Task: estimate the DFT (PBEsol) result for Y$_3$Sc$_3$InN$_7$ (space group R3m) (-1.5% biaxial strain in the (0001) plane).
Answer: a-axis length 3.263 Å, lattice parameter c 56.56 Å, D$_{calc}$ 5.869 g cm⁻³, mean nearest-neighbour (NN) spacing 2.305 Å, minimum first-shell coordination distance d$_{min}$ of In 2.317 Å and maximum first-shell In–neighbour separation r$_{max}$ 2.318 Å

Q: What does r2SCAN meta-GGA give for titanium(IV) oxide-B (at 4 GPa)?
A: The V/N is 11.7 A^3/atom.
Experimentally, TiO2 (P42/mnm) at ambient pressure has a volume of 10.39 Å³/atom (300 K, diffraction).